| formula | space group | case | method | remark | result | observed |
|---|---|---|---|---|---|---|
| MgZn$_{5}$Se$_{2}$Te$_{4}$ | P3m1 | on the lattice of MgCd5Se2Te4 | HSE06 hybrid DFT | - | computed smallest direct gap 1.114 eV | - |
| CsNa$_{2}$Bi | Fm$\bar{3}$m | on the lattice of CsNa2Sb | OFR2 | - | computed smallest direct gap 0.665 eV | - |
| Ga2ScAlO6 | C2/m | on the lattice of Lu2ScAlO6 | CAM-B3LYP | - | computed smallest direct gap 5.645 eV | - |
| Ge$_{2}$N$_{2}$O | Cmc2$_{1}$ | +3.38% shear strain between [100] and [010] | HSE06 hybrid DFT | - | computed smallest direct gap 4.590 eV; energy relative to the unstrained structure 2.512 meV/atom; τ 1.707 GPa | - |
| Ga2SSeTe | Cm, #8 | - | DFT-LDA | - | computed smallest direct gap 0.566 eV | - |
| Pb5SnS5Se | Pm | - | r2SCAN meta-GGA | doubtful: the gap is so narrow that the bands may be crossed or inverted | computed smallest direct gap 0.113 eV | - |
| Ag$_{3}$CuS$_{2}$ | I4$_{1}$/a | +1.6% biaxial strain in the (001) plane | DD-r2SCANH | - | computed smallest direct gap 2.013 eV; median optical excitation energy 4.897 eV | unstrained Ag3CuS2 (jalpaite, I41/amd): band gap = 1.05 eV (298 K, direct) |
| SrAg2SeTe | P3m1 | +3% biaxial strain in the (10-10) plane | r2SCAN meta-GGA | - | computed smallest direct gap 0.631 eV | - |
| h-BN | P63/mmc | -3.6% uniaxial strain along [1-100], other dimensions held | rev-vdW-DF2 | - | computed smallest direct gap 3.657 eV | BN (hexagonal (layered), P63/mmc): smallest direct gap = 6.42 eV (film, 300 K, photocurrent excitation spectroscopy) |
| C2H18CdN2O12S2 | P-1 | - | HSE06+D3 | - | computed smallest direct gap 6.836 eV | - |
| SrHOBr | C2/m | - | HSE06 hybrid DFT | - | computed smallest direct gap 5.684 eV | - |
| ScAuV2O7 | C2 | - | DD-r2SCANH | - | computed smallest direct gap 3.739 eV | - |
| Ca$_{2}$ZnO$_{3}$ | P$\bar{3}$m1 | on the lattice of Ca2CdO3 | LC-ωPBE | - | computed smallest direct gap 9.549 eV | - |
| AgZnNbO4 | I-4 | -1.5% biaxial strain in the (001) plane | DFT-LDA | - | computed smallest direct gap 2.536 eV | - |
| CdBH5 | C2/c | -1.5% biaxial strain in the (001) plane, other dimensions held | DD-PBE0 | - | computed smallest direct gap 4.332 eV | - |
| tetragonal AgGaS$_{2}$ | - | - | SOGGA11 | - | computed smallest direct gap 1.223 eV | band gap = 2.7 eV (300 K, thermal gap) |